## Mo3KTe3 (space group P63/m)
r2SCAN+SOC results
V/N: 27.4 Å^3/atom

## Ti5Ge (space group Cmmm), (010) surface, 6.4 Å film
LDA+SOC results
E_surf: 2.17 J/m²

## Rh2PtAl (space group I-4m2), Pb substituting for Al, 1 in 8
r2SCAN+rVV10 results
energy of substitution: 2.41 eV

## SnNi5Ge (space group P4/mmm), As dopant on a Ge site, 1 out of 4
r2SCAN results
length of lattice vector a: 3.730 angstrom
length of lattice vector c: 6.423 angstrom
⟨d⟩ from the doped site to its 8 NNs: 2.319 angstrom
relative change in volume per atom: 0.003 %

## LaTeO (space group Cmce)
r2SCAN results
E_f: -2.64 eV atom⁻¹

## Au2Ni3CoMn2N (space group Fmm2)
PBEsol results
electronic DOS in a window of about ±0.4 eV centered on the Fermi energy: 0.752 states/eV per atom
spin polarisation of the electronic states near the Fermi level: -16.19 %
largest atomic spin magnetic moment: 2.888 Bohr magnetons
alloy formation enthalpy from the I4/mmm parent compounds Mn2Ni4Au2N and Mn2Co4Au2N: 3.638 meV atom⁻¹

## rock salt lutetium monoselenide
PET-MAD-S 1.6 (machine-learned potential) results
V/N: 22.2 Å^3/atom
lab value: volume = 21.67 Å³/atom (diffraction)

## AlCo2Si (space group P4/mmm)
r2SCAN+SOC results
electronic DOS in a window of about ±0.2 eV centered on the Fermi energy: 0.428 states/eV per atom

## Sn6Fe6Sc (space group P6/mmm), Ga dopant on a Sn site (site 3 of 3), 1 out of 18
PBEsol results
length of lattice vector a: 5.261 angstrom
length of lattice vector c: 8.735 angstrom
⟨d⟩ from the doped site to its 8 NNs: 2.724 angstrom
relative change in volume per atom: -0.894 %

## BaCuSi (space group P-6m2), (11-20) surface, 10.3 Å film
PET-OMAD-S (machine-learned potential) results
E_surf: 0.75 J/m²

## Al3PdCa3Ge2 (space group P-62m)
r2SCAN results
E_f: -0.70 eV atom⁻¹

## Ni2Mn3O8 (space group C2/m), Sb substituting for Ni, 1 in 8
HSE06 results
remark: doubtful: the run may have ended in a false, metastable or unconverged electronic or spin state
energy of substitution: 2.13 eV

## triclinic copper tungstate (110) surface, 10.3 Å slab
HISS results
remark: not the ground state
calculated energy gap: 3.91 eV
lab value: bulk CuWO4 (P-1): band gap = 2.3 eV

## Zn3NiRh2 (space group P-3m1)
r2SCAN results
electronic DOS in a window of about ±0.4 eV centered on the Fermi energy: 0.462 states/eV per atom

## Zn6S5Se (10-10) surface (space group P31m), 11.4 Å slab
HSE06 results
electron affinity: 3.21 eV

## Zn3STe2 (space group Cc)
r2SCAN results
V/N: 25.2 Å^3/atom

## TiCdTeO6 (11-20) surface (space group P312), 10.3 Å slab
HSEsol results
electron affinity: 4.97 eV

## GaPt3Sc4 (11-20) surface (space group R-3m), 6.9 Å slab
HSE06 results
electronic DOS in a window of about ±0.2 eV centered on the Fermi energy: 0.443 states/eV per atom

## BaI2O6 (space group C2/c), La dopant on a Ba site, 1 out of 4
r2SCAN results
energy of substitution: 0.07 eV

## LaZr7Si4 (space group C2), middle pair
PET-OMAD-S (machine-learned potential) results
E(pair) − E(isolated defects): -0.186 eV

## wurtzite-stannite ZnAg2SiS4
optB88-vdW results
electron effective mass: 0.20 m₀

## Sn5Nb (space group Pmma), vanadium dopant on a Nb site, 1 out of 4
BLYP results
electronic DOS in a window of about ±0.4 eV centered on the Fermi energy: 0.527 states/eV per atom

## La2Rh2Au (space group P4/mbm), (100) surface, 3.7 Å film
HSEsol+SOC results
remark: doubtful: it includes the strain energy of another functional's geometry
E_surf: 1.15 J/m²

## Zn3Rh2MgSi2 (space group P3m1), neutral Zn vacancy (next to 4 Rh, 3 Si and 4 Zn), 32-atom supercell
r2SCAN results
electronic DOS in a window of about ±0.4 eV centered on the Fermi energy: 0.312 states/eV per atom